First-principles data

When As6Hf5Ni4Rh2 (Cm) is calculated with r²SCAN, the net magnetic moment μ is 0.00 μB per atom. We ran PBE0 on CuH4Mn2O10Ti2 (P2_1/c) and found that its calculated minimum direct band gap is 4.20 eV and its density ρ is 4.22 g/cm³. When B4Ir4Pr (P4_2/n) is calculated with GGA-PBE, the shear modulus μ is 83 GPa and the modulus of elasticity is 223 GPa. When BBaCuLaO5 (P4bm) is calculated with r²SCAN, the V/N is 13.0 A^3/atom. In the lab, it shows a volume of 12.96 Å³/atom (diffraction). When Ruddlesden-Popper Co2F7K3 is calculated with a test of r2SCAN+U's magnetic order (no splitting calculated), the average altermagnetic spin splitting (HSE06) is 0.000 eV. We ran HSE on BaNiO2 (Cmcm) and found that its calculated band gap is 2.61 eV. We ran r2SCAN+U on Mg2Mn2Ta2O9 (P-3c1) and found that its largest atomic magnetic moment is 4.20 Bohr magnetons, its magnetisation μ0M is 0.00 T and its E(lowest non-FM order) − E(FM) is -30 meV per magnetic atom. When AlC6K3 (Pm-3m) is calculated with r²SCAN, the density ρ is 1.98 g/cm³ and the atomization energy per atom is 4.93 eV per atom. We ran r²SCAN on Ca2Pd2Ag (Immm) and found that its density ρ is 6.11 g/cm³, its signed distance to the hull of all other phases (positive above) is -47 meV per atom, its atomization energy per atom is 3.66 eV per atom and its DOS(EF) is 0.30 per eV per atom. We ran r2SCAN+U+rVV10 on Cl4FeNa (P2_12_12_1) and found that its density ρ is 2.44 g/cm³ and its signed distance to the hull of all other phases (positive above) is 12 meV per atom. We ran r²SCAN on As2CdLaLi (P3m1) and found that its net magnetic moment μ is 0.00 μB per atom. We ran r²SCAN on Cs2NiTe2 (P-1) and found that its V/N is 41.5 A^3/atom. We ran r²SCAN on K5Se3 (I4/m) and found that its calculated minimum direct band gap is 1.05 eV. We ran GGA-PBE on CuO6V2 (P-1) and found that its density ρ is 3.54 g/cm³, its signed distance to the hull of all other phases (positive above) is -7 meV per atom and its atomization energy per atom is 5.60 eV per atom. We ran r²SCAN on Dy2Ge3Mg3 (P6_3/mmc) and found that its V/N is 22.4 A^3/atom. When Ni3O6Te (R3) is calculated with PBEsol+DMFT at 600 K, paramagnetic, the highest DMFT-calculated instantaneous local moment along the quantization axis is 1.92 Bohr magnetons, the largest long-lived local moment along one axis in paramagnetic DMFT is 1.9 Bohr magnetons and the paramagnetic DFT+DMFT gap is 2.8 eV. As measured, it has a band gap of 2.6 eV (single crystal, optical transmittance).